DFT results

## orthorhombic InCuO (Aem2), -3% uniaxial deformation along [100]
PBE results
DOS near EF (about ±0.4 eV): 0.191 states/eV per atom
total energy per atom referenced to zero strain: 0.724 meV per atom
uniaxial normal stress (compression negative): -0.409 GPa

## Mg2PdAg (P4/mmm), +3.6% biaxial strain in the (110) plane
PBEsol results
remark: without LO-TO splitting
maximum zone-center phonon frequency (no LO-TO splitting): 265 cm^-1

## Hf2ZrTiO8 (I-42m), +2% uniaxial strain along [110]
revTPSS results
atomic volume: 11 Å3/atom

## half-Heusler ScAuSn
GW (G0W0 from PBE) results
calculated lowest direct bandgap: 1.643 eV

## M'-type YTaO4, (100) in-plane biaxial strain of +1.5%
PBEsol results
unit cell dimension a: 5.054 Å
b-axis lattice constant: 5.503 Å
c: 5.366 Å
density: 7.482 g/cm3
mean nearest-neighbor separation: 1.982 Å
shortest bond length from O to its first coordination sphere: 1.877 Å
observed: YTaO4 (M' monoclinic, P2/c): density 7.55 g/cm³ (lightly doped phosphor); YTaO4 (P2/c): a = 5.109, c = 5.296 Å (powder, synchrotron X-ray diffraction, on the paper's own axes)

## CuPt-ordered GaAs0.5Sb0.5
SCAN results
DOS near EF (about ±0.2 eV): 0.013 states/eV per atom

## ZrPtS2Se2, two-dimensional (2D) nanosheet, biaxial strain ε∥ = +0.75%
PBEsol results
total energy per atom referenced to zero strain: 0.911 meV per atom
average in-plane stress σ2D (+ tensile, − compressive): 0.650 N/m

## cubic ZnS
HSE06 results
calculated lowest direct bandgap: 3.475 eV
observed: band gap 3.85 eV (zincblende, 19 K, measured value quoted from literature)

## tetragonal PbCaHf2O6 (P4/mmm)
MACE-MPA-0 (machine-learned potential) results
enthalpy of formation: -3.1 eV atom⁻¹

## monoclinic ordered Si2.5Ge0.5N4 (Pm)
PBE results
atomic volume: 11 Å3/atom

## rhombohedral ordered Hf0.2Zr0.4Ti0.4N (R3m), (0001) in-plane biaxial strain of +0.75%
MACE-MPA-0 (machine-learned potential) results
total energy per atom referenced to zero strain: 1.724 meV per atom
direction-averaged in-plane stress σip (positive for tension): 3.301 GPa

## Fe5Co3 (Im-3m)
MACE-MPA-0 (machine-learned potential) results
atomic volume: 12 Å3/atom